## rhombohedral TaKCl$_6$ [R-3]
r2SCAN+rVV10 results
calculated E$_{gap}$: 3.13 eV

## cubic PbF$_2$ [Fm-3m], start: r²SCAN
GW (G0W0@r2SCAN) results
calculated E$_{gap}$: 7.14 eV
experiment: band gap = 5.0 eV (cubic)

## BaTi2O5 [Pnma]
HSE results
calculated E$_{gap}$: 4.50 eV
experiment: BaTi2O5 (C2): band gap = 3.4 eV (single crystal, optical absorption edge)

## BaSrAs2 [P63/mmc]
r2SCAN+rVV10 results
calculated E$_{gap}$: 0.22 eV

## tetragonal GaRbO$_2$ [I-42d]
HSE results
calculated E$_{gap}$: 4.85 eV

## monoclinic WLuSe$_2$Br$_3$ [C2]
HSE results
calculated E$_{gap}$: 1.86 eV

## IrSbS [P21/c]
HSE results
calculated E$_{gap}$: 1.36 eV

## Li2AuPSe4 [I-4]
DD-r2SCANH with spin-orbit coupling results
calculated E$_{gap}$: 2.44 eV

## Ca6SiN2Se [P4/mmm]
HSE results
calculated E$_{gap}$: 0.97 eV

## monoclinic CaBr$_2$O$_4$ [C2/m]
DD-r2SCANH with spin-orbit coupling results
calculated E$_{gap}$: 3.76 eV

## trigonal Ba$_4$SiB$_9$N$_9$F$_{12}$ [P3]
r²SCAN results
calculated E$_{gap}$: 4.95 eV

## tetragonal InCsTe$_2$ [I-4m2]
r2SCAN+rVV10 results
calculated E$_{gap}$: 1.10 eV
experiment: InCsTe2 (I4/mcm): band gap = 2.16 eV